First-principles data

Calculations on NiPd6In5 (space group Immm, no. 71) with r2SCAN yield a volume per atom of 16.7 Å³ per atom.
With r2SCAN, we obtain for Sr2MgPd4Al3 (space group P-4m2) a volume per atom of 20.5 Å³ per atom.
Calculations on Ni2SnTe (space group P-6m2, no. 187) with r2SCAN yield a volume per atom of 17.4 Å³ per atom.
Calculations on Y3Rh4Ga2 (space group C2/m, no. 12) with r2SCAN yield a volume per atom of 19.4 Å³ per atom.
Calculations on ScPt2Sn (space group Cmcm, no. 63) with r2SCAN yield a volume per atom of 18.6 Å³ per atom. Experimentally, ScPt2Sn (Fm-3m) has a volume of 17.28 Å³/atom (diffraction).
With r2SCAN, we obtain for Mg2Pd2Al3 (space group C2/m) a volume per atom of 17.1 Å³ per atom.
Calculations on CaCu4Al2 (space group I4/mmm) with r2SCAN yield a volume per atom of 14.9 Å³ per atom.
Calculations on ZrPt2In7 (space group I4/mmm, no. 139) with r2SCAN yield a volume per atom of 22.0 Å³ per atom.
With r2SCAN, we obtain for Ti3NbFe (space group C2/m, no. 12) a volume per atom of 15.7 Å³ per atom.
With r2SCAN+rVV10, we obtain for C25H20N2O8 (space group P1, no. 1) a volume per atom of 9.5 Å³ per atom.
Calculations on TlAsTeO6 (space group P312) with r2SCAN yield a volume per atom of 15.5 Å³ per atom.
With r2SCAN+rVV10, we obtain for C16H13NO4S (space group P-1, no. 2) a volume per atom of 9.6 Å³ per atom.
With r2SCAN, we obtain for MgAg9Al2 (space group P4/mmm, no. 123) a volume per atom of 16.9 Å³ per atom.
With r2SCAN, we obtain for La2VIr3P4 (space group P-4m2, no. 115) a volume per atom of 17.3 Å³ per atom.
With r2SCAN, we obtain for Hf2TiNi2Pt2As4 (space group Pm, no. 6) a volume per atom of 16.5 Å³ per atom.
Calculations on SrIrPdGa2 (space group P4/nmm) with r2SCAN yield a volume per atom of 19.5 Å³ per atom.